Computed values

crystal	space group	case	functional	remark	net magnetization [μ_B/atom]	expt.
intermetallic MoFeCo4Al2	R-3m, no. 166	-	DFT (r2SCAN)	-	1.00	-
manganese cobalt nickel boride MnCoNi2B4	Pm, no. 6	-	WC	-	0.05	-
FeCo10Ni	Pmm2	-	OFR2	-	1.61	-
gamma-Ni2O4Si	-	-0.5% strain applied along the [111] axis	DFT (r2SCAN)	-	0.57	-
GeNiO3	R32, no. 155	R32 atomic arrangement with 75% mixed pairs	DFT (PBEsol)	-	0.40	-
intermetallic AgCo4Ni3	P3m1, no. 156	biaxially strained by -2.25% in the (0001) plane, cell otherwise fixed	DFT (r2SCAN)	-	1.11	-
Y2MnS4	Cmc21	spins ferromagnetic	TM	-	0.71	-
intermetallic FeCo3Ni3	R3m, no. 160	-	DFT (PBEsol)	-	1.30	-
FeO4Sb	I4_1md, no. 109	biaxially strained by +2.4% in the (001) plane, cell otherwise fixed	HSE03	-	0.00	-
Br3Cs2I3Mo	P-3m1, no. 164	(0001) in-plane biaxial strain of +2%	HSEsol	-	0.22	-
intermetallic Co7Pd	P-6m2, no. 187	biaxially strained by +1% in the (10-10) plane, cell otherwise fixed	DFT (PBEsol)	-	1.48	-
cobalt bismuth oxide CoBiO3	Pm-3m, no. 221	-	SCAN	-	0.00	-
lead iron chloride PbFe2Cl6	P-31m, no. 162	lattice fixed to that of PbMn2Cl6	revTPSS	-	0.89	-
copper iron aluminum oxide Cu2FeAlO4	P-3m1, no. 164	(10-10) in-plane biaxial strain of +2%	DFT (PBEsol)	-	0.12	-
barium vanadium iodide BaVI4	P2/m, no. 10	-	DFT (PBEsol)	-	0.50	-
AgMnF3	Pm-3m	-	DFT (LDA)	-	0.95	-
Heusler AlCo2Ta	-	-	DFT (PBEsol)	-	0.48	saturation moment per atom = 0.375 μB
Ruddlesden–Popper O7Sr3V2	-	under an applied pressure of 4.5 GPa	hybrid DFT (HSE06)	-	0.17	-
molybdenum iridium oxide Mo2IrO6	P-3m1, no. 164	under an applied pressure of 10 GPa	DFT (r2SCAN)	not the ground state	0.43	-
intermetallic U2Pd2Sn	P4/mbm, no. 127	-	BLYP	-	0.88	-
cerium gold germanide CeAuGe	P6_3mc, no. 186	-	mBEEF	-	0.34	-
HoInSe2	R-3m	-	HISS	-	1.00	-
intermetallic CrPt6Cu	Fm-3m, no. 225	under an applied pressure of 2 GPa	DFT (r2SCAN)	-	0.36	-
Mg6O2RuS6	I4/mmm, no. 139	-	DFT (r2SCAN)	-	0.13	-
intermetallic Ru2FeAl	Fm-3m, no. 225	-	DFT (r2SCAN)	not the ground state	0.80	-
Cu2FeSiS4	Pmn21	spins up-down-up-down	DFT (PBEsol)	-	0.00	-
intermetallic MnAl	P4/mmm, no. 123	+3% strain applied along the [110] axis	OFR2	doubtful: the cell isn't fully relaxed	1.20	-
ordered Ba1.5Sr0.5RhO4	P-3m1, no. 164	-	DFT (r2SCAN)	-	0.14	-
cesium scandium manganese iodide CsScMnI6	P312, no. 149	-	DFT (r2SCAN)	-	0.56	-
intermetallic TiMn2Ga	Fm-3m, no. 225	lattice fixed to that of TiRu2Ga	DFT (PBEsol)	doubtful	0.75	-
intermetallic Pt2Co5Ni3	P3m1, no. 156	under an applied pressure of 20 GPa	DFT (PBEsol)	-	1.08	-
Cl2CuH4O2	Pmna, no. 53	-	TASK	-	0.11	-